DFT results

crystal; space group; system; method; volume [A^3/atom]; lab value
ScRhSi; No. 62; -; DFT-r2SCAN; 15.9; -
trigonal SrGe2; -; -; DFT-r2SCAN; 25.4; volume = 25.11 Å³/atom (diffraction)
SrV3NSe4; No. 59; -; DFT-r2SCAN; 20.2; -
Ti4Ru3Cu3; No. 51; -; DFT-r2SCAN; 13.8; -
BaSnSb2S6; C2/c; -; DFT-r2SCAN; 30.9; -
MgSc2SiO6; Pbcm; no spin; r²SCAN+U; 10.9; -
LiFe3O2Cl6; P-3m1; -; r²SCAN+U+rVV10; 18.6; -
ZrWSe4; P312; -; r²SCAN+rVV10; 24.1; -